We ran PBE on Ti6V13Ga7 (R-3m) and found that its a-axis lattice constant is 13.07 Å and its cell parameter along the c axis is 7.833 Å.

We ran PBE on TaRu2Al (P4/mmm) (+0.75% uniaxial strain along [100]) and found that its density of states within about 0.2 eV of the Fermi energy is 0.243 states/eV per atom, its average Fermi velocity is 4.346 10⁵ m/s, its ΔE vs. the undeformed cell is 0.810 meV/atom and its applied uniaxial stress (σ > 0 for tension) is 2.434 GPa.

When an atomically thin sheet of ordered AlSe0.75S0.25 is calculated with r²SCAN, the ⟨dNN⟩ is 2.397 Å, the distance between the outermost atomic planes is 4.903 Å, the a-axis lattice constant is 3.709 Å, the unit cell dimension b is 6.418 Å and the mean Al-site bond distance (CN = 4) is 2.456 Å.

We ran PBE+D3(BJ) on alpha-stannous oxide (+1.6% biaxial strain in the (001) plane) and found that its average in-plane normal stress (+ tensile, − compressive) is 2.482 GPa.

We ran GFN1-xTB (tight binding) on ordered InP0.5As0.5 (R3m) (+2.4% biaxial strain in the (11-20) plane, other dimensions held) and found that its ΔE vs. the undeformed cell is 12.33 meV/atom and its average in-plane normal stress (+ tensile, − compressive) is 2.890 GPa.

We ran PBEsol on Hf4Al3 (P6/mmm) and found that its atomic volume is 18.7 Å^3/atom.

When HfMnPb2Si2 (C2/m) is calculated with SCAN, the magnetic moment per atom is 0.63 Bohr magnetons per atom.

We ran PBE+D3(BJ) on 2H-tungsten diselenide (+3.6% biaxial strain in the (0001) plane, other dimensions held) and found that its ΔE vs. the undeformed cell is 35.03 meV/atom and its average in-plane normal stress (+ tensile, − compressive) is 7.381 GPa.

When Sr3Ti2RuO9 (P4/mmm) is calculated with HSE06 (remark: doubtful: the run may have ended in a false, metastable or unconverged electronic or spin state), the magnetic moment per atom is 0.01 Bohr magnetons per atom.

When Sr3SSe2 (P-6m2) (on the lattice of Ca3SSe2) is calculated with PBE, the GH is 34.30 GPa, the polycrystalline Young's modulus (Hill) is 90.31 GPa, the elastic stiffness c11 is 110.8 GPa, the elastic stiffness c12 is 65.99 GPa and the elastic stiffness c13 is 62.50 GPa.

When Sr2HfGeO6 (Fm-3m) is calculated with r²SCAN, the electron effective mass is 0.44 m_e.

We ran PBEsol on anatase TiO2 (I41/amd) and found that its transverse sound velocity vt of the polycrystalline aggregate is 3.849 km/s and its θD^el is 574.9 K. As measured, TiO2 (P42/mnm) has a Debye temperature of 781 K (from elastic constants, from Voigt-Reuss-Hill speeds of measured elastic constants). As measured, TiO2 (phase not stated) has a transverse speed of sound of 5.13 km/s (298 K).

When PtS (platinum monosulfide) (P42/mmc) (+1.5% biaxial strain in the (100) plane) is calculated with MACE-MPA-0 (machine-learned potential) (remark: without LO-TO splitting), the highest phonon wavenumber at q = 0 (without LO–TO splitting) is 376 cm^-1.

We ran PBE0@PBE on an atomically thin sheet of W2MoS3Se3 (+3% biaxial strain in its plane) (remark: doubtful) and found that its CBM depth below vacuum is 3.55 eV.

When ordered W0.75Mo0.25SeTe (Cm) (+1.6% biaxial strain in the (100) plane, other dimensions held) is calculated with PBE+D3(BJ), the ⟨dNN⟩ is 2.606 Å, the minimum first-shell coordination distance d_min of Mo is 2.552 Å and the distance from Mo to its farthest first-shell neighbor is 2.713 Å.

When SrCO3 (strontium carbonate) (R-3c) (on the lattice of CaCO3) is calculated with PBEsol, the calculated bandgap energy is 5.03 eV.